DFT results

[DFT-LDA] ScWB2 (Amm2): electronic DOS in a window of about ±0.2 eV centered on the Fermi energy = 0.339 states/eV per atom, average electron speed at the Fermi level = 4.811 10⁵ m/s
[r²SCAN] trititanium aluminide (Pmmn): electronic DOS in a window of about ±0.2 eV centered on the Fermi energy = 0.815 states/eV per atom, shear modulus (VRH average) = 72.41 GPa, Hill-averaged Young's modulus = 181.6 GPa, ΔE relative to P63/mmc = 12.28 meV atom⁻¹, Voigt-Reuss-Hill Poisson ratio ν_VRH = 0.254, polycrystalline longitudinal sound velocity = 7.181 km s⁻¹ [experiment: Ti3Al (P63/mmc): shear modulus = 59 GPa, Poisson's ratio = 0.31 (polycrystal, 298 K); Ti3Al (α2, P63/mmc): Young's modulus = 145 GPa]
[r²SCAN] ZrRhPtAu (Pmmm): electronic DOS in a window of about ±0.2 eV centered on the Fermi energy = 0.111 states/eV per atom
[vdW-DF-C09] ZrTi2Pd (P4/mmm): electronic DOS in a window of about ±0.2 eV centered on the Fermi energy = 0.961 states/eV per atom, average electron speed at the Fermi level = 2.851 10⁵ m/s
[HSE12s+SOC] LaNi2In (R-3m): electronic DOS in a window of about ±0.2 eV centered on the Fermi energy = 0.540 states/eV per atom, average electron speed at the Fermi level = 5.178 10⁵ m/s
[r2SCAN+rVV10] CrRh4 (I4/m): electronic DOS in a window of about ±0.2 eV centered on the Fermi energy = 0.948 states/eV per atom, spin polarisation near the Fermi level = 24.46 %, largest on-site spin moment = 2.837 μ_B
[DFT-LDA] TaW2Mo2C5 (P3m1): electronic DOS in a window of about ±0.2 eV centered on the Fermi energy = 0.285 states/eV per atom
[DFT-LDA] Cu2SnTe3 (Imm2): electronic DOS in a window of about ±0.2 eV centered on the Fermi energy = 0.141 states/eV per atom
[HSE] TaNiAl (P-6m2), fixed TaNiGa cell: electronic DOS in a window of about ±0.2 eV centered on the Fermi energy = 0.323 states/eV per atom, spin polarisation near the Fermi level = -18.46 %, largest on-site spin moment = 0.485 μ_B
[HSE] Mg2Sc6O (Fm-3m): electronic DOS in a window of about ±0.2 eV centered on the Fermi energy = 0.701 states/eV per atom, shear modulus (VRH average) = 46.04 GPa, Hill-averaged Young's modulus = 111.7 GPa, C11 = 103.0 GPa, C12 = 46.04 GPa, C44 = 63.56 GPa
[DFT-LDA] AuAg (P4/nmm): electronic DOS in a window of about ±0.2 eV centered on the Fermi energy = 0.280 states/eV per atom, average electron speed at the Fermi level = 11.95 10⁵ m/s
[HSE] TmBi2S4Br (P4/mmm): electronic DOS in a window of about ±0.2 eV centered on the Fermi energy = 0.589 states/eV per atom, spin polarisation near the Fermi level = -79.67 %, largest on-site spin moment = 1.665 μ_B
[HSE] fcc palladium, +1.5% (111) biaxial strain: electronic DOS in a window of about ±0.2 eV centered on the Fermi energy = 1.464 states/eV per atom, average electron speed at the Fermi level = 3.850 10⁵ m/s
[WC] HfTa2Mo (P4/mmm), fixed TiTa2Mo cell: electronic DOS in a window of about ±0.2 eV centered on the Fermi energy = 1.197 states/eV per atom, average electron speed at the Fermi level = 4.571 10⁵ m/s
[PBEsol+SOC] CoFeSb (P4/nmm): electronic DOS in a window of about ±0.2 eV centered on the Fermi energy = 1.112 states/eV per atom, largest on-site spin moment = 2.511 μ_B, maximum absolute local orbital moment = 0.092 μ_B
[rev-vdW-DF2] La3Al2 (Immm), on the lattice of La3In2: electronic DOS in a window of about ±0.2 eV centered on the Fermi energy = 0.987 states/eV per atom
[HSE] SrZn5 (P6/mmm): electronic DOS in a window of about ±0.2 eV centered on the Fermi energy = 0.307 states/eV per atom
[r²SCAN] CoAuCu (P3m1), +1% (11-20) biaxial strain: electronic DOS in a window of about ±0.2 eV centered on the Fermi energy = 0.662 states/eV per atom, average electron speed at the Fermi level = 4.467 10⁵ m/s, spin polarisation near the Fermi level = -59.21 %, largest on-site spin moment = 2.067 μ_B, strain energy = 1.912 meV atom⁻¹, mean in-plane stress (negative in compression) = 2.325 GPa
[HISS] SrPd2P2 (I4/mmm): electronic DOS in a window of about ±0.2 eV centered on the Fermi energy = 0.291 states/eV per atom
[r2SCAN+SOC] ZrTa2MoSi2 (Cm): electronic DOS in a window of about ±0.2 eV centered on the Fermi energy = 0.535 states/eV per atom
[vdW-DF3-opt2] La2AuZn (Pm): electronic DOS in a window of about ±0.2 eV centered on the Fermi energy = 1.087 states/eV per atom, average electron speed at the Fermi level = 2.437 10⁵ m/s
[SG4] ordered Ge0.25Si0.75 (R-3): electronic DOS in a window of about ±0.2 eV centered on the Fermi energy = 0.148 states/eV per atom
[SCAN] ScPtCd (I4mm): electronic DOS in a window of about ±0.2 eV centered on the Fermi energy = 0.275 states/eV per atom, average electron speed at the Fermi level = 6.317 10⁵ m/s
[SCAN+rVV10] W2HfSi2C5 (P3m1): electronic DOS in a window of about ±0.2 eV centered on the Fermi energy = 0.492 states/eV per atom